DFT results

YbMg(CO3)2 [R-3], compare: mixture
functional: DFT (LDA)
volume in the local-density approximation: 10.21 Å^3/atom
LDA formation energy: -2.414 eV per atom

LuCu$_3$(BO$_3$)$_2$ [R$\bar{3}$], compare: mixture
functional: DFT (LDA)
volume in the local-density approximation: 10.47 Å^3/atom
LDA formation energy: -2.028 eV per atom

BaMo$_3$Te$_3$ [P6$_3$/m], compare: mixture
functional: DFT (LDA)
volume in the local-density approximation: 24.43 Å^3/atom
LDA formation energy: -0.632 eV per atom

Mg$_3$AlN$_3$ [R3m], compare: mixture
functional: DFT (LDA)
volume in the local-density approximation: 11.47 Å^3/atom
LDA formation energy: -1.137 eV per atom

NiIrZn$_2$ [Fm$\bar{3}$m], compare: structure
functional: DFT (LDA)
volume in the local-density approximation: 12.19 Å^3/atom
LDA formation energy: -0.224 eV per atom

Li$_8$Ca$_3$MgF$_{16}$ [P4/nmm], compare: mixture
functional: DFT (LDA)
volume in the local-density approximation: 9.58 Å^3/atom
LDA formation energy: -3.547 eV per atom

half-Heusler TiPdSb, compare: mixture
functional: DFT (LDA)
volume in the local-density approximation: 18.93 Å^3/atom
LDA formation energy: -0.522 eV per atom
highest LDA on-site magnetic moment: 0.00 Bohr magnetons

ZrGa$_2$ [Cmmm], compare: structure
functional: DFT (LDA)
volume in the local-density approximation: 16.83 Å^3/atom
LDA formation energy: -0.634 eV per atom
experiment: volume = 17.69 Å³/atom (diffraction)